Calculated properties

According to DFT-PBE, LiNO2 (space group Imm2, #44) has an average ε∞ of 2.658 and a directionally averaged long-wavelength refractive index of 1.630. In the lab, Na2SeO4 (Fddd) shows a refractive index of 1.52 (powder, at 589 nm, middle principal value, grain immersion). According to DFT-PBEsol, Na2SeO4 (space group Fddd) has an average ε∞ of 2.516 and a directionally averaged long-wavelength refractive index of 1.586. At the DFT-PBE level, MgZnGeO4 (space group Imma, #74) shows an average ε∞ of 4.009 and a directionally averaged long-wavelength refractive index of 2.002. According to DFT-PBE, B4SbAs3 (space group P-43m) (remark: doubtful) has an average ε∞ of 10.44 and a directionally averaged long-wavelength refractive index of 3.232. As measured, Rb2GeF6 (phase not stated) has a refractive index of 1.3961 (at 589 nm, middle principal value). At the DFT-PBEsol level, cubic Rb2GeF6 (space group Fm-3m) shows an average ε∞ of 1.961, a directionally averaged long-wavelength refractive index of 1.400 and a Δn (ne − no) of 0.000. At the DFT-PBEsol level, ZnSiN2 (space group P3m1) (remark: doubtful) shows an average ε∞ of 5.953. According to DFT-PBE, ordered Sn0.75Ge0.25F2 (space group C2, #5) has an average ε∞ of 3.101 and a directionally averaged long-wavelength refractive index of 1.761. According to DFT-PBE, ordered Al0.75In0.25Sb0.25As0.75 (space group R3m, #160) (remark: doubtful) has an average ε∞ of 12.62. According to DFT-r2SCAN, Li8S3O (space group Pm-3m, #221) has an average ε∞ of 3.533. According to DFT-PBEsol, luzonite-type In0.25Ga0.75P (space group P-43m, #215) (remark: doubtful) has an average ε∞ of 10.97 and a directionally averaged long-wavelength refractive index of 3.313. According to DFT-PBEsol, Sr2ZrTiO6 (space group Fm-3m) has an average ε∞ of 5.352, a directionally averaged long-wavelength refractive index of 2.313 and a Δn (ne − no) of 0.000. At the DFT-PBEsol level, ordered Cd0.25Mg0.75Te (space group Pm, #6) shows an average ε∞ of 6.199 and a directionally averaged long-wavelength refractive index of 2.490. At the DFT-PBE level, thallium lead iodide (TlPbI3) (space group Cmcm, #63) shows an average ε∞ of 6.191 and a directionally averaged long-wavelength refractive index of 2.488. At the DFT-PBEsol level, Ba2ZrTiO6 (space group Fm-3m) shows an average ε∞ of 5.700. According to DFT-PBEsol, ordered Ge1.5Si1.5N4 (space group R3, #146) has an average ε∞ of 5.175. According to DFT-PBEsol, ordered ZrGe0.5Si0.5O4 (space group I-4, #82) has an average ε∞ of 4.759, a directionally averaged long-wavelength refractive index of 2.181 and a Δn (ne − no) of -0.037. At the DFT-PBEsol level, Hf2TiGeO8 (space group P2, #3) shows an average ε∞ of 4.731 and a directionally averaged long-wavelength refractive index of 2.175. According to DFT-PBEsol, Mg3CdO4 (space group P3m1) (remark: doubtful) has an average ε∞ of 3.727 and a directionally averaged long-wavelength refractive index of 1.930. Measurements on RbF (Fm-3m) find an electronic permittivity of 1.94 and a refractive index of 1.396 (at 589 nm, 298 K). At the DFT-PBEsol level, rock-salt rubidium fluoride (space group Fm-3m, #225) shows an average ε∞ of 2.146, a directionally averaged long-wavelength refractive index of 1.465 and a Δn (ne − no) of 0.000. As measured, YAlO3 (Pnma) has a refractive index of 1.95 (single crystal, at 370 nm, Ce-activated) and a size of the birefringence of 0.017 (single crystal, at 589 nm). As measured, YAlO3 (orthorhombic distorted perovskite (Pbnm), Pnma) has an electronic permittivity of 3.625 (single crystal, along b, 300 K, spectroscopic ellipsometry). At the DFT-PBEsol level, yttrium orthoaluminate (YAlO3) (space group R-3c, #167) shows an average ε∞ of 4.278, a directionally averaged long-wavelength refractive index of 2.068 and a Δn (ne − no) of -0.046. At the DFT-PBE level, Ga3PN2 (space group Cmc21) shows an average ε∞ of 8.156 and a directionally averaged long-wavelength refractive index of 2.856. At the PBE+D3(BJ) level, ordered AlAs0.5P0.5 (space group P-4m2, #115) (remark: doubtful) shows an average ε∞ of 8.741 and a directionally averaged long-wavelength refractive index of 2.957. According to DFT-PBE, Li2TaNbO6 (space group R3) has an average ε∞ of 4.263, a directionally averaged long-wavelength refractive index of 2.065 and a Δn (ne − no) of -0.396. According to DFT (LDA), YScInGaN4 (space group P2/m, #10) has an average ε∞ of 9.156 and a directionally averaged long-wavelength refractive index of 3.026.